DFT results

crystal, symmetry, system, method, remark, result, lab value
Ir2AgCuAl12, P3m1, at 5 gigapascals, vdW-DF-C09, -, electronic DOS in a window of about ±0.4 eV centered on the Fermi energy 0.341 states/eV per atom, -
ordered Hf0.5Ti0.5O2, I-4m2, -2.4% (001) biaxial strain, revPBE, -, E_strain 12.61 meV per atom; mean in-plane stress (negative in compression) -6.164 GPa, -
NbAlC2, P3m1, -, PET-OMat-S (machine-learned potential), doubtful, c44 105.1 GPa; ν_VRH 0.303; polycrystalline longitudinal elastic wave velocity v_l 8.095 km/s; isotropic aggregate V_S 4.301 km/s; elastic-constant Debye temperature T_D 616.5 K, -
disodium metasilicate, Cmc21, +2.4% (010) biaxial strain, PBEsol+D3, -, volume 12.9 Å³/atom, unstrained Na2SiO3 (Cmc21): volume 12.58 Å³/atom (diffraction)